Calculated properties

hexagonal LiO [P63/mmc] (-1.5% uniaxial strain along [11-20]) was studied in PET-OMAD-S+D3(BJ) (machine-learned potential), where its strain-induced change in total energy equals 0.915 meV/atom and its applied uniaxial stress (σ > 0 for tension) equals -2.547 GPa.

Within DFT-HSE06, PbWS4 [P1] is found to have a N(E) within ~0.4 eV of EF of 0.334 states/eV per atom.

barium lead chloride (BaPbCl4) [P4/mmm] was studied in DFT-r2SCAN, where its volume equals 30.7 Å^3/atom.

Within HISS, V2In [I4/mmm] (+3% uniaxial strain along [001]) is found to have a theoretical band gap Eg of 0.00 eV.

Within DFT-PBEsol, tau-MnAl [P4/mmm] (-0.5% uniaxial strain along [100]) is found to have a lowest ω_opt(Γ) (< 0 if imaginary) of 296.0 cm-1.

Zr4SnC2As [P-6m2] was studied in DFT-HSE06 (remark: doubtful: the average over energy may be far from the value at the Fermi level itself, and can even change the other way), where its N(E) within ~0.2 eV of EF equals 0.230 states/eV per atom.

CsGeF3 [R3c] was studied in SevenNet-0 (machine-learned potential) (remark: without LO-TO splitting), where its ω_max(Γ) equals 433 cm-1.

Within DFT-r2SCAN, mercury hafnium fluoride (HgHfF6) [R-3] (remark: doubtful: it relaxed to a cell whose proportions differ from the given one's by over 8%) is found to have a bulk elastic modulus of 11 GPa.

ScRuSi [P-62m] was studied in DFT-r2SCAN, where its unit cell dimension a equals 6.895 Å, its unit-cell parameter c equals 3.354 Å, its ρ equals 6.281 g/cm³ and its avg. NN distance rNN equals 2.553 Å. Experiment gives it a = 6.851, c = 3.423 Å.

Within DFT-HSE06, B5P2As2Sb [R3m] is found to have a theoretical band gap Eg of 1.00 eV.

Within DFT-PBEsol, half-Heusler TiPtGe [F-43m] (-1% uniaxial strain along [001]) (remark: without LO-TO splitting) is found to have an ω_max(Γ) of 252 cm-1.

Within DFT-PBEsol, V4CN [C2/m] (on the lattice of Ta4CN) is found to have a N(E) within ~0.2 eV of EF of 0.823 states/eV per atom, a Drude ħω_p (rms average over x, y and z) of 2.930 eV and a direction-averaged resistivity scaling figure of merit (ρ0λ) of 14.20 10⁻¹⁶ Ω m².

Within r2SCAN+D3(BJ), InSiTe3 [P-31m] (+1.6% equibiaxial strain in (0001)) is found to have a volume of 32.0 Å^3/atom.

the Zr-Pd compound ZrPd2 [I4/mmm] (constrained to the TiPd2 lattice) was studied in DFT-r2SCAN (remark: without LO-TO splitting), where its ω_max(Γ) equals 213 cm-1.

Within HISS, strontium yttrium fluoride (SrY2F8) [C2/m] (uniaxial [001] strain of -1.5%) is found to have a theoretical minimum vertical band gap of 10.62 eV.

Within DFT-r2SCAN, the Sr-Zn compound SrZn3 [R-3m] is found to have a N(E) within ~0.2 eV of EF of 0.445 states/eV per atom, a mean magnitude of the group velocity on the Fermi surface of 7.104 10⁵ m/s, a Drude ħω_p (rms average over x, y and z) of 5.956 eV, a ħω_p,ab of 6.862 eV, an unscreened plasma frequency along c of 3.501 eV and a direction-averaged resistivity scaling figure of merit (ρ0λ) of 12.60 10⁻¹⁶ Ω m².

Within optB88-vdW, HfTeH2 [R-3m] is found to have a volume of 14.8 Å^3/atom.

NaPSSe2 [Immm] was studied in DFT-HSE06, where its theoretical minimum vertical band gap equals 2.058 eV.

Within DFT-PBEsol, the Ti-Cr-Ni-Al compound TiCrNiAl [F-43m] (uniaxial [001] strain of +2.4%) (remark: without LO-TO splitting) is found to have an ω_max(Γ) of 334 cm-1.

Cu2CdSiS2Se2 [Fmm2] (external pressure of 2 GPa) was studied in SevenNet-l3i5 (machine-learned potential), where its volume equals 20.7 Å^3/atom.

Within DFT-r2SCAN, SnZn3Se3Te [P3m1] is found to have a ΔHf of -0.58 eV atom⁻¹.

HfNb3S8 [C2/m] was studied in HISS, where its N(E) within ~0.4 eV of EF equals 0.326 states/eV per atom.

wurtzite ZnSe [P63mc] was studied in RPA@r2SCAN, where its energy difference ΔE with respect to the zincblende phase equals 5.60 meV/atom.

Within MACE-MPA-0 (machine-learned potential), the Mn-Co-Ga compound Mn2CoGa [P4mm] (constrained to the Mn2CoAl lattice) (remark: without LO-TO splitting) is found to have an ω_max(Γ) of 224 cm-1.

strontium copper oxide (SrCu2O3) [Cmmm] was studied in CHGNet 0.3.0 (machine-learned potential), where its volume equals 13.5 Å^3/atom.

Within DFT-r2SCAN, bismuth scandium aluminum oxide (Bi2ScAlO6) [R3] is found to have a unit cell dimension a of 5.562 Å, a unit-cell parameter c of 13.91 Å, a ρ of 7.830 g/cm³, an avg. NN distance rNN of 2.008 Å, a shortest Al nearest-neighbour distance of 1.892 Å and a longest Al bond length in the first coordination shell of 1.975 Å.

LaCu2Zn2B [P4/mmm] was studied in WC, where its N(E) within ~0.2 eV of EF equals 0.585 states/eV per atom.

the Hf-Zr-Ru-Bi compound HfZrRu2Bi2 [P-4m2] was studied in SCAN+rVV10, where its ΔHf equals -0.39 eV atom⁻¹.

1T-NbSe2 (external pressure of 4 GPa) was studied in DFT (LDA), where its volume equals 19.5 Å^3/atom. As measured, NbSe2 (P-6m2) at ambient pressure has a volume of 22.24 Å³/atom (diffraction).

Within DFT-HSE06, Hg2Zn3STe4 [R3m] (constrained to the Cd2Zn3STe4 lattice) is found to have a theoretical band gap Eg of 0.47 eV.

Within PET-OMat-S (machine-learned potential), the Ti-Ir-Ag compound TiIrAg2 [P4/mmm] is found to have a lowest ω_opt(Γ) (< 0 if imaginary) of 68.64 cm-1.

Within DFT-PBEsol, the Ti-Al compound TiAl [P4/mmm] is found to have a N(E) within ~0.2 eV of EF of 0.894 states/eV per atom.